First-principles data

spinel silver molybdate by HSE06 => computed direct gap Eg^dir 3.59 eV, computed band gap including spin-orbit coupling 3.51 eV [expt.: optical gap 3.38 eV (the highest of five samples, the lowest being 3.30 eV, at an unstated temperature, by diffuse reflectance, on a powder)]